CBr3F in Pnma was studied in DFT (LDA), where its mean atomic volume equals 21 Å³ per atom.
the Pt-Au compound PtAu in R-3m, No. 166 was studied in MS-B86bl, where its mean atomic volume equals 16 Å³ per atom.
the Fe-Co-Ni compound Fe2CoNi5 in Pmmm, No. 47 (uniaxial [001] strain of -2.4%) was studied in DFT-PBEsol, where its mean atomic volume equals 11 Å³ per atom.
Within DFT (LDA), ordered TiIn0.5Al0.5 in P4/mmm, No. 123 (-0.8% isotropic strain within the (100) plane) is found to have a mean atomic volume of 16 Å³ per atom.
Within DFT-PBEsol, the Sc-Co-Ni compound Sc6CoNi in Fmmm, No. 69 is found to have a mean atomic volume of 19 Å³ per atom.
Within DFT-HSE06, LiAgC2 (lithium silver carbide) in P-6m2, No. 187 is found to have a mean atomic volume of 17 Å³ per atom.
ordered Ge0.5Si0.5O2 in Fdd2, No. 43 (uniaxial [001] strain of -1.5%) was studied in rigid-ion Morse (force field), where its mean atomic volume equals 15 Å³ per atom.
La3TiO (lanthanum titanium oxide) in Pm-3m, No. 221 was studied in DFT-PBEsol, where its mean atomic volume equals 24 Å³ per atom.
Within vdW-DF-cx, ZnMoO4 (zinc molybdenum oxide) in I41/a, No. 88 is found to have a mean atomic volume of 11 Å³ per atom. Experimentally, ZnMoO4 (P-1) has a volume of 14.27 Å³/atom (diffraction).
Au2Mg in P63/mmc was studied in DFT-r2SCAN, where its mean atomic volume equals 17 Å³ per atom.
Within PET-OMat-S (machine-learned potential), the Rh-Au-Sn compound Rh4AuSn3 in P4/mmm, No. 123 is found to have a mean atomic volume of 17 Å³ per atom.
the Fe-Pd compound Fe3Pd5 in P4/mmm, No. 123 was studied in MEAM (force field), where its mean atomic volume equals 14 Å³ per atom.